Calculations on S (P2_1/c) ((100) plane strained biaxially by -2.4%) with r2SCAN+D3(BJ) yield a mean atomic volume of 23.8 Å³ per atom. Experiment gives unstrained S (P21/c) a volume of 24.41 Å³/atom (diffraction).